formula	symmetry	method	V/N [Å³ per atom]	measured
Ga3 In1 Se8 Tl4	#111	DFT-r2SCAN	27	-
HfSnS2Se2	P2/m	PBE+D3(BJ)	24	-
Cd3 S5 Zn2	#8	PET-OMAD-S (machine-learned potential)	22	-
B2 rhodium aluminide	-	DFT-PBEsol	13	-
C2 La1 Ru3	#191	DFT-PBE	13	-
post-perovskite calcium iridate	-	SevenNet-l3i5 (machine-learned potential)	12	volume 11.31 Å³/atom (205 K, diffraction)
As1 In3 Sb2	#119	DFT-PBE	34	-
cesium hexachloropalladate	#225	PET-MAD-S 1.6 (machine-learned potential)	31	-
Sn2ZrTiO6	P4mm	DFT-PBEsol	13	-
Si5C3	P-43m	optB88-vdW	13	-
HfSnO4	P-421m	DFT-r2SCAN	12	-
Si5 Sn3	#121	DFT-PBEsol	20	-
lithium indate	#166	DFT-PBEsol	11	-
L12 CuPt3	Pm-3m	RPBE	15	-
trirutile lithium hexafluorotitanate	-	DFT-PBEsol	11	volume 10.64 Å³/atom (diffraction)
Ge2 Si1 Sn1	#160	DFT-PBE	26	-